Hg3Zn2S2Te3 [Cm, #8] by PBEsol → average volume per atom 28.1 Å³/atom
BiSnAu2In [C2/m, #12] by MACE-MPA-0 (machine-learned potential) (remark: without LO-TO splitting) → maximum zone-center phonon frequency (no LO-TO splitting) 139 cm-1
PdCoSb2 [P-3m1, #164] by PBEsol → bulk modulus 136 GPa
Al4CdP4Se [R3m, #160], P_Al^{0} (site 1 of 4), 40-atom host supercell, chemical potentials taken from the elemental phases by PET-OMat-S (machine-learned potential) → defect formation enthalpy ΔHf 2.75 eV
MgPd2Sb [Fm-3m], (110) surface, 4.6 Å film by r2SCAN+SOC → density of states within about 0.2 eV of the Fermi energy 0.433 states/eV per atom
CoZr2S4 (010) surface [Cm, #8], 7.2 Å thin film by r2SCAN → largest on-site spin moment 1.889 μ_B
β-cobalt(II) sulfate, V_S^{0}, 48-atom simulation cell by r2SCAN (remark: not the ground state) → average displacement of first-nearest-neighbor atoms away from the defect site -0.002 Å, maximum change in position of a host atom 0.678 Å
Rh2V, (100)-cut slab, thickness ~10 Å, Ni replacing the outermost Rh atoms by r2SCAN → electron work function 4.49 eV
VWS3Se [P3m1, #156], v_V^{0} (next to 3 S and 3 Se), 36-atom simulation cell by rVV10 (remark: doubtful: the cells may differ in a second way, such as a distortion that only some of them made, so their differences needn't come from the stated change) → density of states within about 0.4 eV of the Fermi energy 0.335 states/eV per atom, spin polarization around the Fermi energy -4.96 %, total spin magnetic moment of the cell 2.925 μ_B
AlHf2B6 (10-10) surface [P6/mmm, #191], 4.6 Å thin film by r2SCAN → electron work function 4.25 eV
AuBa2Sb [P4/mmm, #123], Sb_i^{0}, 32-atom host supercell, chemical potentials taken from the elemental phases by PBEsol → defect formation enthalpy ΔHf 0.48 eV
beta-indium monoselenide by PBEsol → theoretical largest energy gap near the Fermi level 0.327 eV, theoretical occupied-unoccupied gap 0.327 eV; vs lab value: band gap 1.34 eV (as the energy of the lowest free exciton, at 17 K, by optical absorption, on a single crystal)
TiFePd4 [Cmmm], neutral Pd-on-Fe antisite, 36-atom cell by PBEsol → density of states within about 0.4 eV of the Fermi energy 0.745 states/eV per atom, spin polarization around the Fermi energy -38.71 %, total spin magnetic moment of the cell 12.92 μ_B, largest on-site spin moment 2.688 μ_B
CuBO2 (110) surface [I-42d, #122], 15.2 Å thin film by PBEsol → surface energy γ 0.52 J/m2
Ni5CuAl4 [P4/mmm], (110) surface, 8.1 Å film by HSE06 (remark: doubtful) → density of states within about 0.2 eV of the Fermi energy 0.345 states/eV per atom
GaInSe3 [C2/m, #12], 2D slab, 1 layer thick by rVV10 → electron effective mass m* 0.23 m_e
MoPd4 [R-3m], neutral Mo vacancy, 35-atom cell by r2SCAN → average displacement of first-nearest-neighbor atoms away from the defect site -0.029 Å, maximum change in position of a host atom 0.102 Å
AuK5I4 (110) surface [I4/mmm, #139], 13.9 Å thin film by r2SCAN+D3(BJ)-ATM+SOC (remark: doubtful: it includes the strain energy of another functional's geometry) → surface energy γ 0.16 J/m2
rock-salt lead polonide (001) surface, 6.6 Å thin film by rVV10 → conduction band minimum below the vacuum level 3.64 eV
Mg2C3 (magnesium sesquicarbide) [C2/m, #12], (010) slab, 7.0 Å thin film by HSE06 → average nearest-neighbor distance ⟨dNN⟩ 1.684 Å, film thickness (nucleus to nucleus) 4.837 Å, shortest interatomic distance 1.320 Å
Cd5HgS3Se3 [Cm] by TM (remark: doubtful: it includes the strain energy of another functional's geometry) → E_form -0.47 eV per atom
MoTiC2 [R-3m, #166] by HSE06 → density of states within about 0.2 eV of the Fermi energy 0.250 states/eV per atom, average band velocity magnitude at EF 6.625 10⁵ m/s
PbCoRuO6 [P312, #149], V_O^{0}, 27-atom simulation cell by WC → density of states within about 0.4 eV of the Fermi energy 0.615 states/eV per atom, spin polarization around the Fermi energy 0.43 %, total spin magnetic moment of the cell 4.301 μ_B, largest on-site spin moment 0.781 μ_B
zircon-type lanthanum vanadate, Gd_V, 1 out of 6 by PBEsol → cell length a 7.437 Å, c-axis lattice parameter 6.573 Å, average nearest-neighbor distance at the 4-coordinate dopant site 2.099 Å, atomic volume change ΔΩ/Ω0 1.289 %